Calculated properties

Q: What does PET-OMat-S (machine-learned potential) give for ordered In0.5Al0.5As0.5Sb0.5 (space group No. 160)?
A: The average volume per atom is 29.7 Å3/atom.

Q: What does PBE give for lanthanum iron scandium oxide (La2FeScO6) (space group No. 148) (uniaxial strain ε = +3% along [0001]) (remark: doubtful: the cells may be in different spin or electronic states, so their differences needn't come from the stated change)?
A: The average volume per atom is 12.7 Å3/atom.

Task: estimate the PET-OMat-S (machine-learned potential) result for Hf2Zr2CN3 (space group No. 166) (+1.5% isotropic strain within the (0001) plane).
Answer: average volume per atom 12.4 Å3/atom

Q: What does PBE give for NbVN2 (space group Pmm2)?
A: The average volume per atom is 9.8 Å3/atom.

Task: estimate the PBEsol result for ScInAl2N4 (space group P3m1) (at 1.5 GPa).
Answer: average volume per atom 12.5 Å3/atom

Task: estimate the PET-OMAD-S (machine-learned potential) result for ordered Hf0.5Ti0.5Si (space group No. 31) (-0.75% isotropic strain within the (001) plane).
Answer: average volume per atom 15.4 Å3/atom

Task: estimate the r2SCAN result for chalcopyrite lithium gallium telluride.
Answer: average volume per atom 30.0 Å3/atom

Q: What does PW91 give for cesium platinum gold fluoride (Cs2PtAuF6) (space group No. 225)?
A: The average volume per atom is 18.6 Å3/atom.

Q: What does LDA give for Si5CGe4 (space group No. 44) (+1.5% isotropic strain within the (001) plane)?
A: The average volume per atom is 18.3 Å3/atom.

Q: What does MACE-MPA-0 (machine-learned potential) give for barium hafnium lead oxide (Ba2HfPbO6) (space group No. 123)?
A: The average volume per atom is 15.6 Å3/atom.

Q: What does PET-MAD-S 1.6 (machine-learned potential) give for SnSi2 (space group I-4m2)?
A: The average volume per atom is 24.7 Å3/atom.

Q: What does PET-OMat-S (machine-learned potential) give for w-BN (space group P63mc) (-1.5% biaxial strain in the (0001) plane)?
A: The average volume per atom is 5.8 Å3/atom.
Experimentally, unstrained BN (F-43m) has a volume of 5.91 Å³/atom (diffraction).